First-principles data

compound  symmetry  case  method  remark  volume [Å³ per atom]  experiment
AlLuIn2Se6  R3  -  DFT (r2SCAN)  -  24.7  -
CuKSe  P63/mmc  -  PET-OMat-S (machine-learned potential)  -  24.7  volume 24.06 Å³/atom (diffraction)
ordered Ge0.5Si0.5C  R3m  uniaxial strain ∥ [0001]: -1%  GFN1-xTB (tight binding)  -  12.1  -
inverse Heusler SnNiMn2  -  -  PET-OMat-S (machine-learned potential)  not the ground state  14.0  -
HfZnCu2S4  I-42m  +0.8% biaxial strain parallel to (001)  DFT (r2SCAN)  -  19.8  -
Cd2GeSiP4  I-4  at 3 GPa  DFT-PBEsol  -  20.8  -
ordered Cu2ZnSnSe3.5S0.5  P1  -  DFT (r2SCAN)  -  22.7  -
zinc-blende CdTe  F-43m  -  PBEsol+D3(BJ)  -  33.0  volume 34.01 Å³/atom (diffraction)